{"compound": "C6H13ClN2", "space_group": "Cmc2_1, #36", "system": "under an applied pressure of 1 GPa", "method": "DD-RSH-CAM", "computed minimum direct energy gap [eV]": 8.390}
{"compound": "HCl", "space_group": "I4mm, #107", "system": "under an applied pressure of 1.5 GPa", "method": "DFT (LDA)", "computed minimum direct energy gap [eV]": 4.805}
{"compound": "Pb4CdS3Se2", "space_group": "I4/mmm", "system": "+2.4% uniaxial strain along [001], other dimensions held", "method": "evGW0@r²SCAN", "computed minimum direct energy gap [eV]": 1.187}
{"compound": "LuI3", "space_group": "P6_3/m, #176", "system": "shear strain of +5.4% between the [0001] and [11-20] directions", "method": "HSE06+D3", "computed minimum direct energy gap [eV]": 3.368, "hole eff. mass (directional harmonic avg.) [m0]": 0.473, "ΔE vs. the undeformed cell [meV atom⁻¹]": 1.621, "shear stress τ [GPa]": 0.202, "experiment": "unstrained LuI3 (R-3): band gap 4.2 eV"}
{"compound": "HfTi7O16", "space_group": "P1, #1", "system": "-2% uniaxial strain parallel to [001]", "method": "HSEsol", "computed minimum direct energy gap [eV]": 3.823}
{"compound": "GaAlS3", "space_group": "Cmc2_1, #36", "method": "HSE06+D3", "computed minimum direct energy gap [eV]": 3.756}
{"compound": "Rb2K2MgP2", "space_group": "R-3m, #166", "method": "M06-2X", "computed minimum direct energy gap [eV]": 2.776}
{"compound": "InAl4As4Sb", "space_group": "I-4m2, #119", "system": "+1.6% (001) biaxial strain", "method": "DFT-HSE06", "computed minimum direct energy gap [eV]": 1.605, "ΔE vs. the undeformed cell [meV atom⁻¹]": 3.973, "avg. in-plane stress (+ = tension) [GPa]": 1.598}
{"compound": "PtSnSe3", "space_group": "C2/m, #12", "system": "with the lattice vectors of PdSnSe3", "method": "DFT-HSE06", "computed minimum direct energy gap [eV]": 1.594}
{"compound": "SiC", "space_group": "P-3m1, #164", "method": "GW (G0W0@r²SCAN)", "remark": "doubtful", "computed minimum direct energy gap [eV]": 3.846, "experiment": "SiC (3C, F-43m): smallest direct gap 6.0 eV (298 K)"}
{"compound": "Ga2Si2O7", "space_group": "C2/m, #12", "method": "DFT-PBEsol", "computed minimum direct energy gap [eV]": 3.651}
{"compound": "LiBa4Bi3O12", "space_group": "Im-3m, #229", "method": "B3PW91", "computed minimum direct energy gap [eV]": 2.398}
{"compound": "C2H8ClN5O", "space_group": "P-1, #2", "method": "B3PW91", "computed minimum direct energy gap [eV]": 6.309}
{"compound": "C12Cl8N4S2", "space_group": "C2/m, #12", "method": "HISS", "computed minimum direct energy gap [eV]": 1.545}
{"compound": "C2N2Te3", "space_group": "Pnma, #62", "system": "under an applied pressure of 2 GPa", "method": "GW (G0W0@r²SCAN)", "computed minimum direct energy gap [eV]": 2.753}
{"compound": "InGa4N5", "space_group": "Cm, #8", "system": "under an applied pressure of 6 GPa", "method": "SCAN0", "computed minimum direct energy gap [eV]": 3.271, "experiment": "InGa4N5 (alloy, P63mc): band gap 2.66 eV (film, 45 nm, band-edge photoluminescence peak)"}